Simulation summary

In2Ga2As3Sb [Fmm2, #42] / GGA-PBEsol / V/N: 27 Å³/atom
Bi3Sb2Se [P-3m1] / LDA / V/N: 30 Å³/atom
MgGa2SiN4 [I-42m] / GGA-PBEsol / V/N: 11 Å³/atom
BaSiF6 [R-3m, #166], uniaxial strain ε = +1% along [0001] / PET-MAD-S 1.6 (machine-learned potential) / V/N: 13 Å³/atom; vs measured: unstrained BaSiF6 (R-3m): volume 13.08 Å³/atom (diffraction)
Al5Nb3 [Fmm2, #42] / r²SCAN / V/N: 17 Å³/atom
IrTaSi [F-43m, #216], uniaxial strain ε = -3% along [111] / PET-MAD-S 1.6 (machine-learned potential) / V/N: 17 Å³/atom; vs measured: unstrained IrTaSi (Pnma): volume 14.64 Å³/atom (diffraction)
MgCdS2 [I41/amd] / LDA / V/N: 18 Å³/atom
In3Al4As7 [R3m] / HISS+SOC / V/N: 25 Å³/atom
Cu2ZnICl3 [Cm] / PET-OMat-S+D3(BJ) (machine-learned potential) / V/N: 23 Å³/atom
B2 GaRh / rSCAN / V/N: 14 Å³/atom; vs measured: volume 13.55 Å³/atom (diffraction)
MoNb5 [Cmmm, #65] / r²SCAN+rVV10 / V/N: 17 Å³/atom
CdInAs2 [P2/m, #10] / HSE / V/N: 24 Å³/atom
CaAuAs [Amm2] / r²SCAN / V/N: 23 Å³/atom
scheelite NbYO4, uniaxial strain ε = -1.5% along [001] / MACE-MPA-0 (machine-learned potential) / V/N: 13 Å³/atom; vs measured: unstrained NbYO4 (C2/c): volume 12.22 Å³/atom (diffraction)
GaAuPtMg2 [C2/c, #15] / r²SCAN / V/N: 18 Å³/atom
GaAlIn2As2Sb2 [Pm, #6] / LDA / V/N: 28 Å³/atom
CuLiAu6Sc4 [I4mm, #107] / HSEsol / V/N: 17 Å³/atom
Au2GaAlO4 [Pmma] / PET-OMAD-S (machine-learned potential) / V/N: 12 Å³/atom
ZnCdK2F6 [Fm-3m, #225] / r²SCAN / V/N: 15 Å³/atom
CaO2 [C2/c, #15] / r²SCAN+D4 / V/N: 12 Å³/atom
SnCd3Te4 [I-42m, #121] / GGA-PBEsol / V/N: 37 Å³/atom
KS [P-6m2, #187] / LDA / V/N: 28 Å³/atom
Zn3Mg2Se4Te [R3m, #160], uniaxial strain ε = -3.6% along [1-100] / SevenNet-l3i5 (machine-learned potential) / V/N: 26 Å³/atom
TaNbSb2 [Pmm2] / PET-MAD-S 1.6 (machine-learned potential) / V/N: 21 Å³/atom